compound & symmetry & case & expt. & method & remark & result \\
\hline
InPt2Y2 & P4/mbm & +3% (001) biaxial strain & - & SevenNet-l3i5 (machine-learned potential) & - & volume 23.0 Å³ per atom \\
VSc2PO8 & I-4m2 & at p = 1.5 GPa & - & HSE06 & - & change in volume -0.917 % \\
ZrNb2S4Te2 & P-3m1 & - & - & LDA & doubtful: it includes the strain energy of another functional's geometry & formation energy -1.15 eV per atom \\
SbF3 (antimony trifluoride) & Ama2 & - & - & HSE06+D3(BJ) & - & calculated smallest direct gap 5.978 eV \\
MoCrN2 & P4/mmm & at p = 3 GPa & - & r²SCAN & doubtful & density of states within about 0.2 eV of the Fermi level 0.482 states/eV per atom; mean Fermi velocity 4.550 10⁵ m/s; spin polarisation near the Fermi level -14.66 %; largest spin moment on one atom 2.673 μB \\
Rh2LaO6 & P-31m & -2.4% (10-10) biaxial strain & - & PBEsol & - & volume 12.9 Å³ per atom \\
V4ZrHf & Cm & at the lattice parameters of ZrTaV4 & - & r²SCAN & - & density of states within about 0.4 eV of the Fermi level 1.626 states/eV per atom \\
spinel In2NiO4 & - & antiferromagnetic order between adjacent (001) planes & - & r²SCAN & - & density 6.594 g/cm³; mean distance to the nearest neighbour 2.055 Å \\
HfTlAg3S4 & P-43m & - & - & HSE06 & - & density 5.537 g/cm³; mean distance to the nearest neighbour 2.544 Å; lattice constant a 6.303 Å; mean distance from the Hf site to its 4 nearest neighbours 2.384 Å \\
Sc3Sb2Te & P-3m1 & - & - & MACE-MPA-0 (machine-learned potential) & - & formation energy -1.03 eV per atom \\
Al3In2AsSb4 & R3m & - & - & PET-MAD-S 1.6 (machine-learned potential) & - & bulk modulus 49 GPa \\
Al2Co2IrFeTi2 & P-4m2 & - & - & SevenNet-l3i5 (machine-learned potential) & - & shear modulus (Hill average) 69.26 GPa; Young's modulus (Hill average) 187.3 GPa; elastic constant C11 305.4 GPa; elastic constant C12 135.2 GPa; elastic constant C13 176.2 GPa; elastic constant C33 323.2 GPa \\
Hg3Cd3TeS3Se2 & Cm & - & - & Stillinger-Weber (force field) & - & bulk modulus 56 GPa \\
dhcp palladium & P63/mmc & - & Pd (Fm-3m): volume = 14.75 Å³/atom (diffraction) & MEAM (force field) & - & volume 14.7 Å³ per atom \\
AgK5As2 & R-3m & - & - & PBEsol & - & volume 31.7 Å³ per atom \\
Bi4Pb4Se5Te5 & Pm & - & - & r2SCAN+rVV10 & - & hole mass (harmonic mean over directions) 0.271 m_e \\
HgCN2 (mercury(II) cyanamide) & P21/c & -0.5% (001) biaxial strain & HgCN2 (P21/c): a = 5.552 Å (diffraction by Liu et al., on the paper's own axes) & r2SCAN+rVV10 & - & lattice constant a 5.441 Å; lattice constant b 6.997 Å; lattice constant c 6.716 Å; density 6.650 g/cm³; mean distance to the nearest neighbour 1.443 Å; shortest distance from Hg to its first shell of neighbours 2.107 Å \\
Al3Ga3N5P & Pmm2 & ε_[010] = -0.5%, uniaxial & - & PBEsol & - & reflectance at 589 nm 18.76 %; refractive index at 589 nm 2.524; extinction coefficient at 589 nm 0.102; refractive index at 193 nm 2.482; extinction coefficient at 193 nm 1.942 \\
Ni2LaCaSi4 & Amm2 & - & - & PBEsol & without LO-TO splitting & highest zone-center phonon frequency 397 cm⁻¹ \\
MnMg7O8 & P4/mmm & - & - & MACE-MPA-0+D3(BJ) (machine-learned potential) & - & volume 9.7 Å³ per atom \\
2H-aluminum nitride & - & [1-100], [11-20] shear strain component = +4.5% & - & MEAM (force field) & - & energy relative to the unstrained cell 3.597 meV/atom; shear stress 2.327 GPa \\
bcc argon & Im-3m & at p = 4 GPa & Ar (fcc, Fm-3m) at ambient pressure: band gap = 14.2 eV & mTASK & - & calculated band gap 15.18 eV \\
Ba4SrCaN2Bi2 & Cmmm & - & - & LAK & doubtful: it includes the strain energy of another functional's geometry & formation energy -0.87 eV per atom \\
InTlHf2Sc4 & P4/mmm & -0.75% (001) biaxial strain & - & HSE06 & - & calculated band gap 0.00 eV \\